Computed values

BaAc2Mn2O7 [I4/mmm] / DFT-HSE06 / theoretical electronic band gap: 0.0 eV
lithium pyrophosphate (Li4P2O7) [P-1] / DFT-r2SCAN / theoretical electronic band gap: 6.5 eV
C10H13ClN4O3 [P-1] / DFT-HSE06 / theoretical electronic band gap: 4.9 eV
C8H18N2NiP2S2 [P21/c] / r2SCAN+rVV10 / theoretical electronic band gap: 2.3 eV
Ba3Bi2Te2S4 [R-3m] / r2SCAN+rVV10 / theoretical electronic band gap: 0.9 eV
ordered Sb2Se1.5S1.5 [P21/m] / DFT-HSE06 / theoretical electronic band gap: 1.5 eV; vs experiment: Sb2Se1.5S1.5 (alloy, Pnma): band gap = 1.33 eV (nanostructure, optical absorption)
K3DySi2O7 [P63/mcm] / DFT-HSE06 (remark: 4f levels left out) / theoretical electronic band gap: 5.3 eV
CsIn2TiCl6 [C2/m] / DFT-HSE06 / theoretical electronic band gap: 2.6 eV
Yb2ScSbO6 [P21/c] / DFT-r2SCAN / theoretical electronic band gap: 0.0 eV
Zr3GeO8 [I-42m] / DFT-HSE06 / theoretical electronic band gap: 5.7 eV
Li4FeAlO6 [C2] / DFT-HSE06 / theoretical electronic band gap: 2.8 eV
RbTl(HF2)2 [I422] / DFT-HSE06 / theoretical electronic band gap: 6.1 eV
La5RhSe4 [I4/mmm] / DFT-HSE06 / theoretical electronic band gap: 0.0 eV
CaPdF5 [C2/c] / DFT-r2SCAN / theoretical electronic band gap: 1.0 eV
FrRb2F3 [Immm] / DFT-HSE06 / theoretical electronic band gap: 6.7 eV
Na2Mn2CrS6 [C2/m] / DFT-r2SCAN / theoretical electronic band gap: 0.0 eV